When cubic barium titanate (started as Pmmm) is calculated with rigid-ion Morse (force field), the V/N is 12.8 Å³/atom. When it is measured, the volume is 12.86 Å³/atom (diffraction).

We ran DFT-PBEsol on TaFeGe (space group P$\bar{6}$2m, #189) (spins ferromagnetic) and found that its V/N is 13.8 Å³/atom.